Crystal; Space group; Case; Theory; Calculated smallest direct gap [eV]; experiment
ordered Ga0.75Al0.25N; P3m1, trigonal; -; WC; 2.179; Ga0.75Al0.25N (alloy, P63mc): band gap 3.95 eV (film, 106 nm, 300 K, spectroscopic ellipsometry)
zinc-blende GaP; F-43m; (110) surface, 7.8 Å film; HSE06@PBE; 2.567; bulk GaP (F-43m): smallest direct gap 2.78 eV (298 K, at zone centre)
R-Nb2O5; -; -; DFT-LDA; 2.994; Nb2O5 (orthorhombic T-phase, Pbam): band gap 3.42 eV (powder, UV-vis spectroscopy)
(100)-oriented ordered Ge0.5Si0.5O2 surface; P-42_1m, tetragonal; thickness t = 4.3 Å; HSE06@PBE; 5.044; -